Computed values

perovskite magnesium metagermanate by DD-r2SCANH with spin-orbit coupling → calculated E_gap 6.4 eV; vs expt.: MgGeO3 (Pbca): optical gap = 5.68 eV (polycrystal, 295 K, diffuse reflectance)
wakefieldite-(Nd) (neodymium vanadate) by DFT-HSE06 (remark: 4f levels left out) → calculated E_gap 4.5 eV; vs expt.: optical gap = 3.72 eV (zircon, single crystal, 298 K, direct, optical absorption)
NdPaO4 in P4/mmm by DFT-HSE06 (remark: 4f levels left out) → calculated E_gap 3.8 eV
magnesium telluromolybdate (MgMoTeO6) in No. 18 by DD-r2SCANH with spin-orbit coupling → calculated E_gap 5.0 eV